| compound | space group | system | method | calculated electronic band gap [eV] | measured |
|---|---|---|---|---|---|
| HgSe (mercury(II) selenide) | Fm-3m, #225 | on the lattice of PbSe | HSE03 | 0.00 | unstrained HgSe (F-43m): band gap = 0.0 eV (zero-gap material) |
| BaAl4 | I4/mmm, #139 | at 8 GPa | WC | 0.00 | - |
| GeBi2S2Te2 | R3m, #160 | at 1.5 GPa | rVV10 | 0.15 | - |
| AgH4SbO4 | P2/m, #10 | - | MS2 | 0.77 | - |
| GaAl2N3 | P3m1, #156 | - | PBE0@PBE | 4.74 | GaAl2N3 (alloy, P63mc): band gap = 4.87 eV (film, optical transmittance and reflectance) |
| Y4GaN5 | R-3m, #166 | - | DFT-LDA | 0.43 | - |
| Te2As2S | C2/m, #12 | +2.4% biaxial strain in the (100) plane, other dimensions held | PBE+D3(BJ) | 0.17 | - |
| Cd4S3Se | P3m1, #156 | - | r2SCAN+D3(BJ)-ATM | 1.25 | - |